First-principles data

When Zn5S3SeTe in R3m (+3% biaxial strain in the (10-10) plane, other dimensions held) is calculated with Stillinger-Weber (force field), the strain energy per atom is 23.69 meV per atom and the average in-plane stress (tensile positive) is 5.153 GPa.
We ran DFT (PBEsol) on ordered Ge0.625Sn0.375 in R3m and found that its minimum optical phonon frequency ω_min at the Γ point (imaginary modes negative) is 36.50 cm^-1.
We ran SevenNet-l3i5 (machine-learned potential) on RuSi in Pnma (with the lattice vectors of PtSi) and found that its minimum optical phonon frequency ω_min at the Γ point (imaginary modes negative) is 93.07 cm^-1.
We ran DFT (r2SCAN) on CsLi2Mg2O4Rb in Cm and found that its ε(0) is 10.1.
When A15 Cr3Pt in Pm-3n is calculated with r²SCAN+SOC, the D(E) averaged from about 0.2 eV below to about 0.2 eV above E_F is 1.421 states/eV per atom.
When InMg2NbRh4 in P4/mmm is calculated with SCAN+rVV10, the volume per atom is 15.1 Å^3/atom.
We ran DFT (PBEsol) on HgPbSe2 in P-4m2 and found that its volume per atom is 33.6 Å^3/atom.
We ran rVV10 on Ge2SSeSn2Te2 in Pm and found that its E_form is -0.28 eV/atom.
We ran GLLB-SC on Al2AsGaP2 in P3m1 (under biaxial strain of +1.5% in the (0001) plane) and found that its calculated lowest direct band-gap energy E_dir is 2.358 eV.
When Co2Cu2NiPt in P4/mmm is calculated with hybrid DFT (HSE06), the D(E) averaged from about 0.2 eV below to about 0.2 eV above E_F is 0.332 states/eV per atom, the spin polarization ratio near the Fermi energy is -30.65 % and the maximum local spin moment is 2.350 μB.
When Co2MnSn in Fm-3m (uniaxial strain ε = +3% along [110]) is calculated with DFT (PBEsol), the volume per atom is 13.0 Å^3/atom. In the lab, unstrained Co2MnSn (Fm-3m) shows a volume of 13.57 Å³/atom (diffraction).
We ran HSE06+D3(BJ) on O3S in P2_1/c ((001) in-plane biaxial strain of +2.25%, no out-of-plane cell relaxation) and found that its calculated lowest direct band-gap energy E_dir is 7.757 eV, its strain energy per atom is 1.949 meV per atom and its average in-plane stress (tensile positive) is 1.002 GPa.
When Ba2FO3Sc in P4/nmm (uniaxial ε_[001] = -2.4%, ε_⊥ = 0) is calculated with PET-OMat-S (machine-learned potential), the strain energy per atom is 3.773 meV per atom and the stress along the uniaxial loading direction (positive for tension) is -3.044 GPa.
We ran PET-MAD-S 1.6+D3(BJ) (machine-learned potential) on Bi4ClI3Se4 in Cm and found that its E_form is -0.66 eV/atom.
We ran DFT (PBEsol) on CuNiRu2 in P4mm and found that its orientation-averaged ρλ product is 5.763 10⁻¹⁶ Ω m², its ρλ figure of merit for basal-plane transport is 4.916 10⁻¹⁶ Ω m², its ρ × λ parallel to the c axis is 8.794 10⁻¹⁶ Ω m², its VRH Poisson's ratio is 0.280, its polycrystalline longitudinal sound velocity is 6.181 km s⁻¹ and its polycrystalline transverse sound velocity is 3.418 km s⁻¹.
When As4BeSn2Zn in I-4 is calculated with DFT (PBEsol), the volume per atom is 23.4 Å^3/atom.